CdSnSeTe in Pm, same cell size and shape as SnGeSeTe; rev-vdW-DF2; density of states within about 0.2 eV of the Fermi energy: 0.211 states/eV per atom
Hf₂PbBa₃O₉ in P4/mmm; DFT (r2SCAN); hole conductivity effective mass (directional harmonic mean): 0.633 m0; Hill shear modulus: 95.29 GPa; Hill-averaged Young's modulus: 237.2 GPa; elastic stiffness c11: 303.3 GPa; elastic stiffness c12: 81.42 GPa
GeSi₂ in Imma, under 6 GPa pressure; DFT-PBEsol (remark: without LO-TO splitting); maximum zone-center phonon frequency (no LO-TO splitting): 531 cm^-1
CuGaCd in Pmmm, -1.5% biaxial strain in the (001) plane; DFT-PBEsol (remark: doubtful); average in-plane stress (tensile positive): -3.372 GPa
Hf2SnGeO8 in Cmmm, +1% biaxial strain in the (001) plane, other dimensions held; HSE06@PBE; calculated energy band gap: 3.7 eV
GeSc₂Se₂Te₂ in C2, ordered Imm2 structure; DFT-PBEsol; cell volume per atom: 25 Å^3/atom
ordered In₀.₅Al₀.₅P in P4̄m2, +0.8% equibiaxial strain in (001); HSE06@PBE; calculated energy band gap: 2.3 eV [experiment: In0.5Al0.5P (zincblende random alloy, F-43m): smallest direct gap 2.6 eV (film, low-temperature optical absorption)]
MoSSe in P3m1, on the lattice of HfSSe; rev-vdW-DF2 (remark: doubtful); density of states within about 0.2 eV of the Fermi energy: 0.641 states/eV per atom
Mn₃S₄ in Fd3̄m, +3.6% equibiaxial strain in (111); DFT-PBE; cell volume per atom: 19 Å^3/atom
MoCrN₂ in P3̄m1, biaxially strained by +1% in the (101̄0) plane, cell otherwise fixed; DFT-PBE (remark: doubtful); mean nearest-neighbor separation: 2.087 Å; distance from nitrogen to the closest atom in its first coordination shell: 2.056 Å; longest N bond length in the first coordination shell: 2.184 Å
ZnCdMgO₃ in Cm, +3% equibiaxial strain in (001); SevenNet-l3i5 (machine-learned potential); ΔE vs. the undeformed cell: 10.02 meV per atom; average in-plane stress (tensile positive): 3.813 GPa
carbon, atomically thin sheet, strained +2.4% along both in-plane axes; DFT-PBE; ΔE vs. the undeformed cell: 36.94 meV per atom; avg. in-plane σ2D (tension > 0): 8.861 N/m